DFT results

formula	symmetry	system	functional	remark	highest phonon wavenumber at q = 0 (without LO–TO splitting) [cm^-1]	measured
Au3Pb	Pm-3m	-	PBEsol	without LO-TO splitting	113	-
TiCuAl2	R3m	-	EAM (force field)	without LO-TO splitting	292	-
LuNi2B2C	I4/mmm	-	PBEsol	without LO-TO splitting	1310	-
AlB2-type TaB2	P6/mmm	-3% biaxial strain parallel to (11-20)	PET-MAD-S 1.6 (machine-learned potential)	without LO-TO splitting	924	-
ZrVN2	R-3m	-	LDA	without LO-TO splitting	592	-
Al4P3N	R3m	-	PBEsol	without LO-TO splitting	680	-
half-Heusler NbCoSb	-	-	PET-OMAD-S (machine-learned potential)	without LO-TO splitting	223	-
xenotime YPO4	I41/amd	-	PBEsol	without LO-TO splitting	1031	highest zone-centre phonon = 1058 cm⁻¹ (Raman)
ordered Hg0.5Zn0.5S	P3m1	-	PBE	without LO-TO splitting	307	-
ZrNb2C	P63/mmc	-	PET-OMat-S (machine-learned potential)	without LO-TO splitting	587	-
cubic ReO3	Pm-3m	-2.25% [110] uniaxial strain, lateral dimensions fixed	PET-OMAD-S (machine-learned potential)	without LO-TO splitting	786	-
HfSnSe4	I-4	-	PET-OMAD-S (machine-learned potential)	without LO-TO splitting	237	-
B1 BaSe	-	under 2 GPa	PBEsol	without LO-TO splitting	119	BaSe (Fm-3m) at ambient pressure: highest zone-centre phonon = 100 cm⁻¹ (infrared reflection TO mode)
ordered In0.25Ga0.5Al0.25As	P-4m2	-	PBEsol	without LO-TO splitting	365	-
ordered YSc0.5In0.5N2	P4mm	-	PBEsol	without LO-TO splitting	605	-
rutile SnO2	-	uniaxial strain ∥ [001]: +1%	PBEsol	without LO-TO splitting	731	unstrained SnO2 (rutile, P42/mnm): highest zone-centre phonon = 782 cm⁻¹ (single crystal, B2g, Raman active)
Li2O	Fm-3m	-	PBEsol	without LO-TO splitting	539	highest zone-centre phonon = 520 cm⁻¹ (antifluorite, powder, Raman spectroscopy)
BeF2	Fm-3m	-	PBEsol	without LO-TO splitting	474	-
CuAu-ordered GaAlN2	P-4m2	-	PET-OMAD-S (machine-learned potential)	without LO-TO splitting	679	-
Mo2AsB	P-6m2	-	PBEsol	without LO-TO splitting	616	-
scheelite SrWO4	I41/a	-	PBEsol	without LO-TO splitting	912	highest zone-centre phonon = 921 cm⁻¹ (room-temperature Raman scattering)
ordered Mg0.5Zn0.5O	P-6m2	+2% [1-100] uniaxial strain, lateral dimensions fixed	rigid-ion Morse (force field)	without LO-TO splitting	622	-
HfSiC2	P-4m2	-	PBE	without LO-TO splitting	732	-
CsCl-type LiAg	-	-	r2SCAN	without LO-TO splitting	324	-